Simulation summary

* Mn₃FeAl₄ (space group P4/mmm, No. 123): PBEsol+SOC DOS near E_F (about ±0.2 eV) 0.762 states/eV per atom, max. atomic spin moment m_s 2.010 μB, highest atom-resolved orbital moment m_L in absolute value 0.051 μB
* cubic strontium ferrate(IV): DFT (PBEsol) net spin moment 0.67 μ_B/atom [measured: saturation moment per atom = 0.7 μB (in a saturating field, 4 K, pulsed-field magnetization along [111])]
* MoTiSiC₃ (space group P3m1, No. 156): MS-PBEl heat of formation 0.17 eV/atom
* Mg2La2Sb2C (space group I4/mmm): DFT (PBEsol) compression modulus 60 GPa
* AgCu (space group P4/mmm, No. 123), +2% [100] uniaxial strain, lateral dimensions fixed: MN12-SX (remark: doubtful) ⟨v_F⟩ 14.90 10⁵ m/s
* Ag₂CuIn₂ (space group C2/m, No. 12), -1.5% biaxial strain parallel to (010): OFR2 DOS near E_F (about ±0.2 eV) 0.282 states/eV per atom
* Bi₂Te₃ (bismuth telluride) (space group P3̄m1, No. 164): DFT (LDA) reciprocal of the direction-averaged inverse hole effective mass 0.428 m_e [measured: Bi2Te3 (R-3m): hole mass = 0.21 m_e (300 K)]
* Fe₂C (diiron carbide) (space group I4/mcm, No. 140): BLYP calculated energy band gap 0.00 eV
* Pd₃Ag₂ (space group P4/mmm, No. 123), +1% biaxial strain parallel to (001): DFT (r2SCAN) DOS near E_F (about ±0.2 eV) 0.769 states/eV per atom, energy difference ΔE with respect to the unstrained lattice 1.389 meV/atom, avg. in-plane stress (+ = tension) 1.044 GPa
* rock-salt VN (space group Fm-3m): MACE-MPA-0 (machine-learned potential) volume 8.4 Å³ per atom [measured: volume = 8.79 Å³/atom (diffraction)]
* ordered Hg₀.₈Zn₀.₂Se₀.₂Te₀.₈ (space group R3m, No. 160): SevenNet-l3i5 (machine-learned potential) G_H 12.80 GPa, E_Hill 34.38 GPa, C11 58.12 GPa, C12 27.62 GPa, C13 23.26 GPa, C33 62.82 GPa
* BaSrIrO₄ (space group Cmcm, No. 63): mBEEF (remark: doubtful: the cells may be in different spin or electronic states, so their differences needn't come from the stated change) DOS near E_F (about ±0.4 eV) 0.455 states/eV per atom
* BaLa₂Hg₄ (space group Immm, No. 71): SevenNet-l3i5 (machine-learned potential) heat of formation -0.50 eV/atom
* LaCoZn₆ (space group P4/mmm, No. 123): hybrid DFT (HSE06) (remark: not the ground state) softest optical mode frequency at q = 0 (negative if unstable) 32.99 1/cm
* Rb₂Li₂ZrS₄ (space group P1, No. 1): MACE-MPA-0 (machine-learned potential) heat of formation -1.30 eV/atom
* NbTe₂ (niobium ditelluride) (space group P6₃/mmc, No. 194), +1% biaxial strain parallel to (0001): r2SCAN+D3(BJ) volume 26.8 Å³ per atom [measured: unstrained NbTe2 (C2/m): volume = 26.20 Å³/atom (diffraction)]
* Sc₂FeZn₄Ge₂ (space group I4/mmm, No. 139): DFT (PBEsol) C13 72.38 GPa, C33 145.2 GPa, C44 51.16 GPa, max. atomic spin moment m_s 2.139 μB, VRH Poisson's ratio 0.279, aggregate compressional wave velocity V_P 5.108 km/s
* AlB₆As₇ (space group R3, No. 146): GFN1-xTB (tight binding) G_H 98.86 GPa, E_Hill 239.2 GPa, C11 279.2 GPa, C12 68.93 GPa, C13 59.67 GPa
* SbOCl (space group P4/nmm), on the lattice of GdOCl: sX-LDA calculated E_g^dir 2.425 eV
* Ag₇Cd (space group Fm3̄m, No. 225), using the Ag₇In cell parameters: r2SCAN+rVV10 DOS near E_F (about ±0.2 eV) 0.279 states/eV per atom
* Ba₃Fe₂GeO₉ (space group P3̄m1, No. 164): DFT (PBEsol) θ_D from elastic constants 545.7 K
* ordered Mg₀.₁₂₅Zn₀.₈₇₅S₀.₆₂₅Se₀.₃₇₅ (space group P3m1, No. 156): DFT (r2SCAN) volume 21.1 Å³ per atom
* Ti2ZrSeTe5 (space group P3m1), on the lattice of Hf2ZrSeTe5: r2SCAN+rVV10 DOS near E_F (about ±0.2 eV) 0.409 states/eV per atom
* H₄Hg₂N₂BrCl (space group Pmm2, No. 25), -1.2% biaxial strain parallel to (001): hybrid DFT (HSE06) length of lattice vector a 4.453 Å, lattice constant b 6.782 Å, unit-cell edge length c 5.395 Å, volumetric mass density 5.592 g/cm³, mean nearest-neighbour distance 1.527 Å, minimum first-shell distance around H 1.022 Å
* LiAlSe2 (space group I-42d): vdW-DF-C09 calculated E_g^dir 3.167 eV [measured: LiAlSe2 (Pna21): band gap = 3.6 eV (powder, optical band gap)]
* InNbP₂O₈ (space group C2/m, No. 12), under 3 GPa pressure: DFT (r2SCAN) median optical excitation energy 6.254 eV
* Mo2RhCo (space group P4/mmm): MACE-MPA-0 (machine-learned potential) heat of formation -0.05 eV/atom
* ZnN₆ (space group C2, No. 5), (001) biaxial strain, ε_∥ = -3%, ε_⊥ = 0: DFT (PBEsol) reciprocal of the direction-averaged inverse hole effective mass 1.587 m_e, energy difference ΔE with respect to the unstrained lattice 5.491 meV/atom, avg. in-plane stress (+ = tension) -1.823 GPa
* Cu₂CdSe₄ (space group I4₁/a, No. 88): TASK calculated energy band gap 0.00 eV
* Co₇SnAl₄ (space group P3̄m1, No. 164): HSEsol DOS near E_F (about ±0.4 eV) 0.340 states/eV per atom, spin polarisation of the electronic states near the Fermi level -46.39 %, max. atomic spin moment m_s 1.917 μB
* Co₈NiAg (space group P3m1, No. 156), (112̄0) biaxial strain, ε_∥ = +3%, ε_⊥ = 0: DFT (PBEsol) DOS near E_F (about ±0.2 eV) 0.846 states/eV per atom, spin polarisation of the electronic states near the Fermi level -62.75 %, max. atomic spin moment m_s 1.714 μB, energy difference ΔE with respect to the unstrained lattice 26.48 meV/atom, avg. in-plane stress (+ = tension) 12.14 GPa
* Sr₂Ag₂SeTeF₂ (space group P4mm, No. 99): r2SCANh calculated energy band gap 2.04 eV